First-principles data

rock-salt zinc oxide
functional: HSE06
computed E_gap: 2.65 eV
experiment: ZnO (P63mc): band gap = 3.37 eV (powder, 10 K, photoluminescence)

PtNiSi2 in Pmc21, -0.8% biaxial strain in the (100) plane
functional: PBE
computed E_gap: 0.00 eV

germanium nitride in I4̄3d, No. 220
functional: HSE06@PBE
computed E_gap: 2.95 eV

Fe4AsPCl2 in P4mm, no spin
functional: PBE+D3(BJ)
computed E_gap: 0.00 eV

Pb₈S₇Se in P2/m, No. 10, +0.75% (001) biaxial strain
functional: PBEsol
remark: doubtful: the gap is so narrow that the bands may be crossed or inverted
computed E_gap: 0.11 eV

AsSSbTe₂ in R3m, No. 160
functional: PBE0@PBE
remark: doubtful
computed E_gap: 0.96 eV

NaCl-type magnesium telluride
functional: HSE06@PBE
computed E_gap: 1.09 eV
experiment: MgTe (phase not stated): band gap = 3.49 eV

Mn2FePd9 in P4/mmm, on the lattice of Mn2FeNi9
functional: LDA
computed E_gap: 0.00 eV

Ge₂SSe in P2₁/m, No. 11, shear strain of +3% between the [100] and [010] directions
functional: HSE06@PBE
remark: doubtful: the step to a band edge, which was taken from another method's bands, may not hold here
computed E_gap: 1.40 eV
experiment: unstrained Ge2SSe (alloy, Pnma): band gap = 1.38 eV (polarised absorption and photoreflectance)

ZnSn2GeO4 in Cm
functional: HSE06@PBE
computed E_gap: 1.89 eV

sodium iron trifluoride in Cmcm, No. 63, antiferromagnetic order between adjacent (010) planes
functional: PBE
computed E_gap: 0.19 eV

AlInO₃ in R32, No. 155
functional: HSE06@PBE
computed E_gap: 3.91 eV

gallium telluride in R3m, No. 160
functional: HSE06@PBE
computed E_gap: 0.47 eV
experiment: GaTe (layered, C2/m): band gap = 1.66 eV (300 K)

Ge₃Sn in P3m1, No. 156, under uniaxial strain of -1.2% in the [0001] direction
functional: HSEsol
remark: doubtful: the step to a band edge, which was taken from another method's bands, may not hold here
computed E_gap: 0.00 eV

As₃Ga₄Sb in P3m1, No. 156
functional: PBE
computed E_gap: 0.00 eV
experiment: GaAs0.75Sb0.25 (alloy, F-43m): band gap = 1.08 eV (film, 300 K, photoemission)

C₅Si₄Sn in R3m, No. 160
functional: GFN1-xTB (tight binding)
computed E_gap: 1.64 eV